With rev-vdW-DF2, we obtain for AlB₅N₆ [Amm2, No. 38] (at 6 GPa) a longest N bond length in the first coordination shell of 1.535 angstrom and a relative volume change of -10.83 %. Calculations on FeCl2 [R-3m] (+0.75% biaxial strain in the (0001) plane) with vdW-DF2 yield a volume per atom of 23 Å^3/atom. In experiments on unstrained FeCl2 (R-3m), the volume is 21.91 Å³/atom (diffraction). Calculations on Pb₂ZrTiO₆ [P2₁/c, No. 14] with SevenNet-0+D3(BJ) (machine-learned potential) yield a wavenumber of the lowest-lying optical phonon at the Brillouin zone centre (negative if imaginary) of -194.8 cm-1. Calculations on MnCrGa₂ [Fm-3m, No. 225] (+2.25% shear strain between [110] and [001]) with LDA yield an avg. NN distance r_NN of 2.500 angstrom, a minimum first-shell distance around Cr of 2.503 angstrom and a longest Cr bond length in the first coordination shell of 2.552 angstrom. With GW (G₀W₀@PBE), we obtain for Mg₂CdZnO₄ [Pm, No. 6] (+1.6% biaxial strain in the (001) plane) a computed bandgap of 2.4 eV. Calculations on ordered Hf₀.₇₅Ti₀.₂₅Se₂ [C2/m, No. 12] with vdW-DF-cx yield an E_form of -1.2 eV atom⁻¹. Calculations on In₃Sb [Pmm2, No. 25] (-2.4% biaxial strain in the (100) plane) with r²SCAN yield a mean biaxial stress (tension positive) of -1.642 GPa. Calculations on BiMnO3 [R3m] with PBE yield an E_form of -1.4 eV atom⁻¹.